DFT results

Within HISS, YInSSe (R3m, no. 160) is found to have a computed minimum direct band gap of 2.700 eV.
Within PET-OMAD-S (machine-learned potential), SbAsP$_{6}$ (R3, no. 146) is found to have a cell volume per atom of 19.9 Å3/atom.
Cs2PbClI4Br (I4mm) was studied in DFT-HSE06, where its E$_{f}$ equals -1.11 eV atom⁻¹.
Within DFT-r2SCAN, TiNbC$_{2}$ (R3m, no. 160) (remark: without LO-TO splitting) is found to have an ω$_{max}$(Γ) of 711 cm-1.
Ga$_{6}$NPSb$_{4}$ (Pmm2, no. 25) was studied in PET-OMat-S (machine-learned potential), where its cell volume per atom equals 24.6 Å3/atom.
Within DFT-PBEsol, orthorhombic perovskite BaTiO$_{3}$ (+2.25% shear strain between [100] and [001]) (remark: without LO-TO splitting) is found to have an ω$_{max}$(Γ) of 529 cm-1. As measured, unstrained BaTiO3 (Amm2) has a highest zone-centre phonon of 532 cm⁻¹ (Raman scattering).
θ-MnN (I4/mmm, no. 139) was studied in optPBE-vdW, where its computed band gap equals 0.00 eV.
Within RS-DDH, Ca$_{2}$PtSe (P4/mmm, no. 123) is found to have a computed band gap of 1.58 eV.
InGa2AlO6 (R-3) was studied in MACE-MPA-0 (machine-learned potential), where its elastic constant C$_{44}$ equals 57.33 GPa, its ν (Hill average) equals 0.279, its longitudinal acoustic velocity (polycrystalline average) equals 6.821 km s⁻¹, its aggregate shear-wave velocity V$_{S}$ equals 3.775 km s⁻¹ and its elastic Debye temperature θ$_{D}$ equals 566.3 K.
RbK4AuAs2 (R-3m) was studied in DFT-PBEsol (remark: doubtful), where its m$_{h}$* (harmonic average over directions) equals 0.820 m_0.
Ga2AsSb (P-4m2) was studied in DFT-PBEsol (remark: without LO-TO splitting), where its ω$_{max}$(Γ) equals 249 cm-1.
Ir2CuAgAl4 (C222) was studied in DFT-PBEsol (remark: without LO-TO splitting), where its ω$_{max}$(Γ) equals 478 cm-1.